(11-20) trigonal AlVC2 surface (P3m1), thickness t = 6.8 Å by DFT-PBE -> ionization potential 4.3 eV
(010) orthorhombic ordered Sn0.25Si0.75 surface (Fmm2), d_slab = 19.2 Å, hydrogen termination by DFT-PBE (remark: doubtful: it includes the strain energy of another functional's geometry) -> surface energy relative to the bulk and H2 molecules 0.283 J/m²
tetragonal LaAlO3 (I4/mcm), neutral F in an interstitial position (F(i)), 40-atom supercell, elemental reference states by WC (remark: doubtful: it includes the strain energy of another functional's geometry) -> defect formation energy 1.2 eV
orthorhombic Ta2NbGe6 (C222), Ti replacing Ta (TiTa), 1 of 8 replaced by DFT-r2SCAN -> density of states within about 0.4 eV of the Fermi level 0.317 states/eV per atom
orthorhombic CrSBr (Pmmn), nanosheet, thickness 1 layer by DFT (LDA) -> largest spin moment on one atom 2.709 μB
trigonal In3Al2GaN6 (P31m) by PET-OMat-S (machine-learned potential) -> shear modulus (Hill average) 78.13 GPa, Young's modulus (Hill average) 198.4 GPa, highest zone-centre vibration of the computed cell 684.4 cm⁻¹, energy of mixing from InGaN2 and InAlN2 in the P3m1 structure -1.476 meV/atom, Poisson's ratio (Hill average) 0.270, Vickers hardness (empirical estimate) 11.80 GPa
orthorhombic HfZrTi2N4 (Pmm2), neutral missing Hf atom (VHf), 32-atom supercell, elemental reference states by DFT-PBEsol -> defect formation energy 4.1 eV
(001) orthorhombic Zr3CN2 surface (Immm), thickness t = 4.9 Å by DFT-PBEsol -> calculated band gap 0.0 eV
tetragonal W4Ag (I4/mmm) by MACE-MPA-0 (machine-learned potential) -> lowest optical phonon at the zone centre (negative if imaginary) 76.21 cm⁻¹
chalcopyrite MgSiN2, neutral missing Mg atom (VMg), supercell size: 32 atoms by DFT-PBEsol -> calculated widest gap near the Fermi level 2.520 eV, calculated gap between filled and empty levels 0.269 eV [measured: undoped MgSiN2 (wurtzite-type superstructure, orthorhombic, Pna21): band gap 5.6 eV (powder, X-ray absorption and emission spectroscopy)]
orthorhombic ordered NaCl0.75Br0.25 (Immm), Mg replacing Na (MgNa) (site 1 of 3), 25% Mg doping, -0.75% biaxial strain in the (100) plane by DFT-PBEsol -> calculated widest gap near the Fermi level 3.302 eV, calculated gap between filled and empty levels 0.000 eV
(110) CsCl-type LiAg surface, thickness t = 6.7 Å by DFT-PBE -> mean distance to the nearest neighbour 2.699 Å, distance between the film's outermost nuclei 4.709 Å, shortest distance between two atoms 2.642 Å
(010) monoclinic SnGeSiN4 surface (P21/m), thickness t = 4.7 Å by r²SCAN+D3(BJ) -> ionization potential 6.0 eV
trigonal In3Ga2AlAs3N3 (P3m1) by DFT-PBEsol -> density of states within about 0.4 eV of the Fermi level 0.131 states/eV per atom, energy of mixing from In3Ga2AlAs6 and In3Ga2AlN6 in the P3m1 structure 232.5 meV/atom
(010) monoclinic PtPdGeSi surface (P21/m), thickness t = 3.6 Å by DFT (LDA) -> work function 4.9 eV
PbSiCS (R3m), sheet, 1 layer by DFT-r2SCAN -> hole mass (harmonic mean over directions) 0.454 m_e
In5Al3N8 (Cm), neutral In vacancy (site 3 of 5), 32-atom cell by DFT-PBEsol -> net spin moment of the cell 3.001 μB, largest spin moment on one atom 0.483 μB
trigonal Mg2CdZn3O6 (P31m) by MACE-MPA-0 (machine-learned potential) -> shear modulus (Hill average) 34.58 GPa, Young's modulus (Hill average) 94.08 GPa, highest zone-centre vibration of the computed cell 541.5 cm⁻¹, energy of mixing from CdZnO2 and MgZnO2 in the P3m1 structure -7.128 meV/atom, Poisson's ratio (Hill average) 0.360, longitudinal speed of sound in a polycrystal 5.719 km/s
C (Ia-3), (001) surface, 8.9 Å film, hydrogen-capped by DFT-PBEsol -> ionization potential 3.4 eV
rhombohedral Ti3HfCN3 (R3m), neutral missing N atom (VN) (site 3 of 3), +4.5% biaxial (0001) strain, 32-atom supercell, elemental reference states by DFT-PBEsol -> defect formation energy 3.0 eV
orthorhombic RhCo2Ni (Pmm2), Ru replacing Co (RuCo) (next to 6 Co, 2 Ni and 4 Rh), dopant: Ru, 6.25% by DFT-PBE -> density of states within about 0.4 eV of the Fermi level 1.180 states/eV per atom, spin polarisation near the Fermi level -34.54 %, net spin moment of the cell 37.82 μB, largest spin moment on one atom 1.909 μB
(001) tetragonal FeGa3 surface (P42/mnm), thickness t = 6.5 Å by DFT-PBEsol -> mean distance to the nearest neighbour 2.381 Å, distance between the film's outermost nuclei 6.219 Å, shortest distance between two atoms 2.320 Å
orthorhombic ordered RuP0.5Sb0.5 (Pmn21) by DFT-PBEsol -> density of states within about 0.4 eV of the Fermi level 0.591 states/eV per atom
(010) monoclinic ordered Mg0.5Zn0.5O surface (Cm), thickness t = 8.3 Å by DFT (LDA) -> calculated band gap 1.9 eV [measured: Mg0.5Zn0.5O (alloy): band gap 4.5 eV (film, metastable solid solution)]
(100) tetragonal PdZnAl4 surface (I422), thickness t = 12.4 Å by WC (remark: doubtful: it includes the strain energy of another functional's geometry) -> surface energy 1.3 J/m²
rhombohedral CaHfS3 (R32) by GW (G0W0 from PBE) -> calculated band gap 2.8 eV
cristobalite SiO2 (P41212) by DFT-PBE -> energy of formation -2.7 eV per atom [measured: formation enthalpy -909.5 kJ/mol (α-cristobalite, 298 K)]
Sn2GeSe6, sheet by r²SCAN+D3(BJ) -> electron affinity 5.4 eV
trigonal ordered Ge0.75Si0.25 (P3m1), Mn replacing Si (MnSi) (site 2 of 2), 1 of 8 replaced by DFT-PBEsol (remark: doubtful: the moment doesn't fit the electron count, so bands are partly filled on this k-mesh) -> calculated gap between filled and empty levels 0.000 eV
rock-salt AgCl (Fm-3m), (001) surface, 5.4 Å film by DFT-r2SCAN -> electron affinity 4.0 eV [measured: AgCl (Fm-3m): electron affinity 3 eV]
monoclinic H4FeO2Cl2 (C2/m) by DFT-PBE -> volume 13 Å³ per atom [measured: volume 12.06 Å³/atom (diffraction)]
(110) tetragonal WNi surface (P4/mmm), thickness t = 7.5 Å by PET-OMat-S (machine-learned potential) -> surface energy 2.7 J/m²